Benchmark for Sr2Cu2CoO2S2 (I4/mmm)

Volume: calculated: vdW-DF 16.77 Å³/atom; DFT-HSE06 15.74 Å³/atom; DFT-r2SCAN 15.69 Å³/atom; r²SCAN+rVV10 15.31 Å³/atom; optB88-vdW 15.6 Å³/atom; HSEsol 15.1 Å³/atom; DFT-PBEsol 14.9 Å³/atom | measured: 15.68 Å³/atom (diffraction)
Lattice constant a: calculated: DFT-PBEsol 3.792 Å | measured: 3.991 Å (diffraction); 3.991 Å (298 K, time-of-flight neutron powder diffraction)
Lattice constant c: calculated: DFT-PBEsol 18.65 Å | measured: 17.716 Å (298 K, time-of-flight neutron powder diffraction)